Calculated properties

trigonal ordered GaP₀.₅As₀.₅ (space group P3m1, No. 156) by r2SCAN => calculated bandgap energy 1.29 eV [experiment: GaP0.5As0.5 (alloy, F-43m): band gap 2.0 eV (300 K)]
rhombohedral YSbO₃ (space group R3m, No. 160) by LAK => electron band mass 0.65 m₀
Ba2HgTe2F2 (space group P-4m2) by PBEsol+D3 (remark: without LO-TO splitting) => maximum zone-center phonon frequency (no LO-TO splitting) 256 1/cm
rhombohedral Mg₂CdZn₂Se₅ (space group R3m, No. 160) by PBEsol0 => calculated minimum direct energy gap 2.910 eV
Cs2HgGeSe4 (space group I-42m), -3.6% uniaxial strain along [110], other dimensions held by r2SCAN => energy difference ΔE with respect to the unstrained lattice 4.022 meV atom⁻¹, longitudinal stress in uniaxial tension (+) or compression (−) -1.119 GPa
rhombohedral ordered Rb₀.₈Cs₀.₂H (space group R3̄m, No. 166) by optB88-vdW => formation energy -0.13 eV/atom
tetragonal TaGaAs (space group P4/nmm, No. 129) by PET-OMat-S (machine-learned potential) => mean atomic volume 17.3 Å^3/atom
Pb4Si3C (space group P3m1) by LDA => N(E) within ~0.2 eV of EF 0.278 states/eV per atom, shear modulus (VRH average) 33.89 GPa, E_VRH 85.92 GPa, C11 108.2 GPa, C12 42.60 GPa, C13 29.20 GPa
ZrSSe (space group P21/m), -1.5% biaxial strain in the (100) plane by PET-OMAD-S+D3(BJ) (machine-learned potential) => mean atomic volume 21.2 Å^3/atom
rhombohedral Ca₂Co₃Pt (space group R3̄m, No. 166) by HSE06 => formation energy -0.32 eV/atom
NbCoCu4 (space group F-43m) by SevenNet-0 (machine-learned potential) => formation energy 0.13 eV/atom
cubic Ta₂MnRu (space group Fm3̄m, No. 225) by rMS-RPBEl => mean atomic volume 14.9 Å^3/atom
tetragonal ScZr₂Mg (space group I4̄m2, No. 119) by PET-OMAD-S (machine-learned potential) => minimum optical phonon frequency ω_min at the Γ point (imaginary modes negative) 139.0 1/cm
tetragonal MgAg₂Cu (space group I4/mmm, No. 139), +1.2% biaxial strain in the (110) plane by HSE06 => mean atomic volume 16.7 Å^3/atom
BaMnGa2Ge (space group P4/mmm), +2.4% biaxial strain in the (100) plane, other dimensions held by r2SCAN => N(E) within ~0.2 eV of EF 0.430 states/eV per atom, energy difference ΔE with respect to the unstrained lattice 15.32 meV atom⁻¹, mean in-plane stress (negative in compression) 4.584 GPa
Ta3Mo (space group Fm-3m) by PET-OMAD-S (machine-learned potential) => mean atomic volume 16.9 Å^3/atom